Sn$_{2}$ZnNa$_{6}$ [C2/m] by PET-MAD-S 1.6 (machine-learned potential) -> cell volume per atom 27.6 Å³ per atom [experiment: volume = 28.26 Å³/atom (293 K, diffraction)]
LaBrCl$_{2}$ [Pm] by r²SCAN -> cell volume per atom 28.3 Å³ per atom
ThCu2Si2 [I4/mmm] by PBEsol -> cell volume per atom 16.2 Å³ per atom
NbW2Mo [P2/m] by PBE -> cell volume per atom 16.5 Å³ per atom